Computed values

As measured, undoped MoO3 (orthorhombic alpha-MoO3, Pnma) has a band gap of 3.2 eV. Calculations on a substitutional Au impurity at the Mo site in molybdite (molybdic oxide) (12.5% Au substitution) with HSE06 hybrid DFT yield a theoretical largest energy gap near the Fermi level of 1.803 eV, a theoretical HOMO-LUMO gap of 1.803 eV, a net spin magnetic moment per cell of 1 μB and a maximum spin magnetic moment on a single atom of 0.877 μB. With HSE06 hybrid DFT, we obtain for a substitutional In impurity at the Zn site in wurtzite-stannite copper zinc tin sulfide (on 1 of 4 sublattice sites) (remark: doubtful) a theoretical largest energy gap near the Fermi level of 0.815 eV. Calculations on neutral interstitial Ba in trigonal Ba3MgNbO9Ta in P3m1, trigonal (periodic cell with 30 atoms) with MN15-L yield a theoretical largest energy gap near the Fermi level of 2.104 eV and a theoretical HOMO-LUMO gap of 0.323 eV. With vdW-DF3-opt2, we obtain for monoclinic ordered GaTe0.5S0.5 in Cm, monoclinic a theoretical largest energy gap near the Fermi level of 1.036 eV and a theoretical HOMO-LUMO gap of 1.036 eV.